Calculated properties

Calculations on GeN8Si5 (space group I-4) (+3% equibiaxial strain in (100)) with PBEsol (remark: doubtful) yield a directionally averaged hole effective mass (harmonic mean) of 1.333 m_e.

With HSE06, we obtain for F6K2Ni (space group Fm-3m) (with the lattice vectors of Rb2NiF6) a calculated Eg (direct) of 4.193 eV.

Experimentally, AlLaO3 (Pm-3m) has a volume of 11.08 Å³/atom (diffraction). With PBEsol, we obtain for cubic AlLaO3 a cell volume per atom of 10.7 A^3/atom.

As measured, unstrained GaAs0.2Sb0.8 (alloy, F-43m) has a band gap of 0.68 eV (polycrystal, 300 K, optical). With PBE, we obtain for AsGa5Sb4 (space group I-4m2) (+2% biaxial (110) strain at constant perpendicular cell length) a calculated band gap of 0.00 eV.

With PBE+D3, we obtain for AlAsBN (space group P-6m2) a cell volume per atom of 15.7 A^3/atom.

Measurements on unstrained SZn (wurtzite 2H, P63mc) find a density of 4.09 g/cm³ (X-ray density). Measurements on unstrained SZn (wurtzite, P63mc) find a = 3.814, c = 6.257 Å. With PBE, we obtain for 2H-SZn (-2% equibiaxial strain in (0001)) a length of lattice vector a of 3.769 Å, a cell parameter along the c axis of 6.382 Å, a mass per unit volume of 4.121 g/cm³, an average nearest-neighbor distance of 2.332 Å, a minimum first-shell coordination distance d_min of S of 2.332 Å and a longest S bond length in the first coordination shell of 2.352 Å.

With r2SCAN, we obtain for Al3As2Sb (space group I-4m2) (+1% equibiaxial strain in (001)) (remark: without LO-TO splitting) a highest optical phonon frequency at Γ of 368 1/cm.

With PET-OMat-S (machine-learned potential), we obtain for HfNiSi (space group F-43m) (+2.25% strain along the [001] axis, no transverse cell relaxation) a softest optical mode frequency at q = 0 (negative if unstable) of 228.7 1/cm.